Calculated properties

When TiMoSi2 (Pmm2) ((001) biaxial strain, ε = +0.75%) is calculated with DFT-LDA, the volume is 14 Å³ per atom.

When Cu2ClF (P4/mmm) is calculated with r2SCAN+rVV10, the volume is 14 Å³ per atom.

We ran DFT (PBE) on WVN2 (P-3m1) and found that its volume is 9 Å³ per atom.

When lithium bromide (P63/mmc) is calculated with PET-OMAD-S+D3(BJ) (machine-learned potential), the volume is 19 Å³ per atom. As measured, LiBr (Fm-3m) has a volume of 20.81 Å³/atom (diffraction).

We ran DFT-LDA on Cd2SSe (R-3m) and found that its volume is 21 Å³ per atom.

When NbW3C4 (Imm2) ((100) biaxial strain, ε = +3%) is calculated with DFT (PBE), the volume is 11 Å³ per atom.

When Ru9Pt (P-6m2) ((10-10) biaxial strain, ε = -1.5%) is calculated with DFT (r2SCAN), the volume is 13 Å³ per atom.

We ran DFT (PBEsol) on LiAu2 (Cmmm) (remark: doubtful) and found that its volume is 17 Å³ per atom.

We ran PET-OMat-S (machine-learned potential) on scandium tantalate (P-4m2) (pressure: 7.5 GPa) and found that its volume is 10 Å³ per atom.

When BAl5N5P (P3m1) (+2.4% uniaxial strain along [0001]) is calculated with DFT-LDA, the volume is 11 Å³ per atom.

When HfSSe (P-3m1) is calculated with r2SCAN+rVV10, the volume is 24 Å³ per atom.

We ran PET-OMat-S (machine-learned potential) on B1 lead telluride ((001) biaxial strain, ε = -0.5%) and found that its volume is 35 Å³ per atom. In experiments on unstrained PbTe (Fm-3m), the volume is 33.73 Å³/atom (diffraction).

We ran DFT (PBEsol) on natrite (sodium carbonate) (uniaxial [001] strain of +2%) and found that its volume is 12 Å³ per atom. Experimentally, unstrained Na2CO3 (C2/m) has a volume of 11.39 Å³/atom (110 K, diffraction).

We ran PET-OMAD-S (machine-learned potential) on CSi3 (P3m1) and found that its volume is 14 Å³ per atom.

We ran MACE-MPA-0+D3(BJ) (machine-learned potential) on Ga2GeSiO7 (Cm) and found that its volume is 11 Å³ per atom.

We ran vdW-DF-cx on KTlAl2H8 (Cmmm) and found that its volume is 12 Å³ per atom.

When wurtzite CdTe (P63mc) (-0.5% biaxial strain in the (0001) plane) is calculated with SevenNet-0 (machine-learned potential), the volume is 36 Å³ per atom. Measurements on unstrained CdTe (F-43m) find a volume of 34.01 Å³/atom (diffraction).

We ran PET-OMAD-S (machine-learned potential) on In4PAsSb2 (R3m) and found that its volume is 31 Å³ per atom.

We ran DFT (PBEsol) on Cd2PI (R3m) (+0.75% biaxial strain in the (0001) plane) and found that its volume is 31 Å³ per atom.

When PtAu (R-3m) is calculated with MACE-MPA-0 (machine-learned potential), the volume is 17 Å³ per atom.

When Al3B3N5As (Amm2) is calculated with DFT (PBE), the volume is 12 Å³ per atom.

We ran PET-OMAD-S (machine-learned potential) on Ge3Si3N8 (P3) ((11-20) biaxial strain, ε = +2%) and found that its volume is 12 Å³ per atom.

When CdZnS2 (P63mc) is calculated with Stillinger-Weber (force field), the volume is 22 Å³ per atom.

When NbNiSi (F-43m) ((111) biaxial strain, ε = -0.75%) is calculated with SevenNet-0 (machine-learned potential), the volume is 15 Å³ per atom.